Calculated properties

compound  symmetry  system  functional  remark  result  lab value
Ga2SeS  #160  freestanding sheet, 3-layer  revPBE+D3(BJ)  doubtful  electron affinity 4.53 eV  -
ZnF2  Pbcn  Cu substituting for Zn, 25% Cu  GGA-PBEsol  -  net spin moment of the cell 1 μB; largest spin moment on one atom 0.719 μB  -
MoSeTe  #186  freestanding sheet, 3-layer  MS2  doubtful  electron affinity 5.60 eV  -
K2RbCl3  #139  (110) face, 12.7 Å thin film  PBE+D3  -  ionization potential 6.15 eV  -
In3Ga2P3As2  Imm2  -  PET-OMAD-S (machine-learned potential)  -  lowest optical phonon at the zone centre (negative if imaginary) 42.86 cm⁻¹  -
cubic CdTe  -  -  DFT-LDA  -  volume 33.2 Å³ per atom  volume 34.01 Å³/atom (diffraction)
MoSe2  P21/m  -  rev-vdW-DF2  -  formation energy -0.57 eV per atom  MoSe2 (P63/mmc): formation enthalpy -234.2 kJ/mol, or -0.8091 eV/atom (powder, 298.15 K, fluorine-combustion calorimetry)
NiCu  #12  -  revPBE  -  computed band gap 0.00 eV  -
InGaAlP3  #44  (010) face, 4.0 Å thin film  HSE06@PBE  -  computed smallest direct gap 2.494 eV  -
InGaPAs  P3m1  (11-20) surface, 4.1 Å film  PET-OMAD-S (machine-learned potential)  -  surface energy 0.54 J/m²  -
Cs2CdF4  #139  (001) face, 14.9 Å thin film  HSE  -  computed band gap 5.87 eV  -
Ga3AlP3Sb  Cm  -  SCAN  -  volume 22.2 Å³ per atom  -
1T-HfS2  -  freestanding sheet, 1 ML  PBE+D3(BJ)  -  cleavage energy 0.39 J/m²  -
tetragonal BaO2  I4/mmm  (110) surface, 8.0 Å film  r²SCAN  -  surface energy 0.49 J/m²  -
Ga5AlPN5  #8  -  GGA-PBE  -  energy of mixing from Ga5AlN6 and Ga5AlP6 in the Cm structure 135.9 meV/atom  -
Cu3Pt  Pm-3m  (111) surface, 8.5 Å film  GGA-PBEsol  -  computed band gap 0.00 eV  bulk Cu3Pt (ordered L1_2, Pm-3m): band gap 0 eV (metallic, no gap)